Simulation summary

Within HSE06, Al4 Cu1 Ir3 (I4/mmm, no. 139) (I4/mmm order with 42% unlike pairs) is found to have a calculated bandgap energy of 0.0 eV. Within HSE06, Li2 O4 U1 (Cmmm, no. 65) is found to have a calculated bandgap energy of 3.9 eV. Sb2Al2NAs3 (P-4m2) was studied in r²SCAN, where its calculated bandgap energy equals 0.0 eV. Within HSE06, Al1 O6 Sn2 Ta1 (Fm-3m, no. 225) (on the lattice of ScSn2TaO6) is found to have a calculated bandgap energy of 2.9 eV. Within GGA-PBEsol, As2 K2 Sn1 (Ibam, no. 72) (+1.6% uniaxial strain along [010], other dimensions held) is found to have a calculated bandgap energy of 0.8 eV. Within HSE06, Ag3 C6 K2 Rb1 (C2/m, no. 12) is found to have a calculated bandgap energy of 3.5 eV. O7 Sb2 Zn2 (C2/m, no. 12) (+1.2% uniaxial strain along [001]) was studied in GGA-PBEsol, where its calculated bandgap energy equals 1.4 eV. Within GGA-PBEsol, ordered AlP0.2As0.4Sb0.4 (I-4m2, no. 119) is found to have a calculated bandgap energy of 0.8 eV. When In0.8Ga0.2N (alloy, P63mc) is measured, the band gap is 0.98 eV (film, 10 K, photoluminescence). Within HSE06, ordered In0.8Ga0.2N (I4/m, no. 87) is found to have a calculated bandgap energy of 1.3 eV. Ba1 Mo1 O6 P1 (P312, no. 149) was studied in vdW-DF-cx, where its calculated bandgap energy equals 0.0 eV. La1 Pb1 Ru1 (P4/nmm, no. 129) was studied in HSE06, where its calculated bandgap energy equals 0.0 eV. Within revM06, Cd3 Se2 Te1 (P31m, no. 157) is found to have a calculated bandgap energy of 2.7 eV. Within HSE06+D3(BJ), C9H5N (P-1, no. 2) (-1.5% biaxial strain in the (001) plane) is found to have a calculated bandgap energy of 3.8 eV. Ir1 Ta9 (C2/m, no. 12) (+2% uniaxial strain along [010], other dimensions held) was studied in N12, where its calculated bandgap energy equals 0.0 eV. ordered Ge0.5Sn0.5S0.25Te0.75 (Pmmm, no. 47) was studied in HSE06, where its calculated bandgap energy equals 0.0 eV. Within HSE06, Ge1 Sc1 Si1 (Cmcm, no. 63) (on the lattice of ScAlGe) is found to have a calculated bandgap energy of 0.0 eV.